First-principles data

Task: estimate the HSE06 result for rhombohedral Al7P5Sb2 (R3m).
Answer: theoretical direct gap Eg,dir 1.438 eV and directionally averaged hole effective mass (harmonic mean) 0.295 m_0

Q: What does r2SCAN give for tetragonal Cu2GaGe3 (P-4m2)?
A: The mean atomic volume is 16.6 Å^3/atom.

Q: What does r2SCAN give for PdNi3Si4 (Amm2) (-2% biaxial strain in the (100) plane)?
A: The room-temperature resistivity is 12.5 μΩ cm.

Q: What does r2SCAN+rVV10+SOC give for tetragonal TaRhIr2 (P4/mmm)?
A: The density of electronic states g(E) within roughly 0.2 eV on either side of the Fermi level is 0.353 states/eV per atom and the mean Fermi velocity ⟨vF⟩ is 6.207 10⁵ m/s.

Task: estimate the r2SCAN result for BeCd2S2Se (I-4m2).
Answer: mean atomic volume 22.3 Å^3/atom

Q: What does LDA give for tetragonal V2Ir3Ga (P4/mmm)?
A: The density of electronic states g(E) within roughly 0.2 eV on either side of the Fermi level is 0.814 states/eV per atom.

Task: estimate the rigid-ion Morse (force field) result for trigonal TiGe2O6 (P-31m).
Answer: B0 242 GPa

Task: estimate the r2SCAN result for K4AuI2Cl (P2/m).
Answer: mean bond length between the K site and its 6 nearest neighbours 3.399 angstrom

Task: estimate the B3PW91 result for Cd3HgTe4 (R3m) (+0.75% uniaxial strain along [1-100]).
Answer: theoretical direct gap Eg,dir 1.113 eV
As measured, Cd0.75Hg0.25Te (alloy, F-43m) has an optical gap of 1.03 eV (film, electrodeposited, annealed at 300 C, optical absorption).

Q: What does HSE06 give for tetragonal ZrHfPt (P4/nmm)?
A: The lowest optical-branch frequency at the BZ center (negative for an imaginary mode) is 67.45 cm^-1.

Q: What does PET-OMat-S (machine-learned potential) give for trigonal HgZn3Se3Te (P3m1)?
A: The arithmetic mean of the Voigt and Reuss shear moduli is 19.15 GPa, the aggregate Young's modulus Y (VRH) is 50.54 GPa, the elastic modulus C11 is 67.95 GPa, the elastic modulus C12 is 33.71 GPa, the elastic modulus C13 is 31.11 GPa and the elastic modulus C33 is 95.54 GPa.

Q: What does SCAN give for Ta3V2CN4 (P3m1)?
A: The density of electronic states g(E) within roughly 0.2 eV on either side of the Fermi level is 0.336 states/eV per atom.

Task: estimate the HSE06 result for tetragonal LaCdAsO (P4/nmm).
Answer: theoretical direct gap Eg,dir 1.826 eV

Q: What does rSCAN give for CeFeGe3 (I4mm) (+2% uniaxial strain along [001]) (remark: doubtful: the average over energy may be far from the value at the Fermi level itself, and can even change the other way)?
A: The density of electronic states g(E) within roughly 0.2 eV on either side of the Fermi level is 0.931 states/eV per atom.

Q: What does HISS+SOC give for monoclinic Ti4PAsBiSb (P2/m) (biaxial ε∥ = -1.5%, (001) plane)?
A: The theoretical E_gap is 0.00 eV.

Q: What does r2SCAN give for rhombohedral ordered SnS0.8Te0.2 (R-3m) (fixed Pb5S4Te cell)?
A: The lowest optical-branch frequency at the BZ center (negative for an imaginary mode) is -116.7 cm^-1.

Task: estimate the WC result for monoclinic Mg2CdSc6In3 (C2/m).
Answer: density of electronic states g(E) within roughly 0.4 eV on either side of the Fermi level 0.919 states/eV per atom

Task: estimate the RPA@r2SCAN result for cubic ZrPtCuSn (F-43m).
Answer: E_f -0.62 eV/atom

Q: What does MACE-MPA-0 (machine-learned potential) give for tetragonal MoV4 (I4/m)?
A: The arithmetic mean of the Voigt and Reuss shear moduli is 41.36 GPa, the aggregate Young's modulus Y (VRH) is 116.2 GPa, the elastic modulus C11 is 279.4 GPa, the elastic modulus C12 is 188.7 GPa, the elastic modulus C13 is 139.7 GPa and the elastic modulus C33 is 322.8 GPa.

Task: estimate the non-SCC DFTB (tight binding) result for c-BN (+1% [001] uniaxial strain).
Answer: mean atomic volume 6.4 Å^3/atom
Measurements on unstrained BN (F-43m) find a volume of 5.91 Å³/atom (diffraction).

Task: estimate the SCAN result for orthorhombic TaW2MoAs4 (Pmm2).
Answer: density of electronic states g(E) within roughly 0.2 eV on either side of the Fermi level 0.473 states/eV per atom

Task: estimate the HSE06 result for orthorhombic Mg6HgO7 (Immm).
Answer: theoretical E_gap 2.26 eV

Q: What does r2SCAN give for tetragonal CaLa2Zn3 (P4/mmm)?
A: The lowest optical-branch frequency at the BZ center (negative for an imaginary mode) is 64.65 cm^-1.

Task: estimate the rVV10 result for monoclinic Ga3TeSe2 (Cm) (biaxial ε∥ = +0.5%, (001) plane) (remark: without LO-TO splitting).
Answer: highest phonon wavenumber at q = 0 (without LO–TO splitting) 277 cm^-1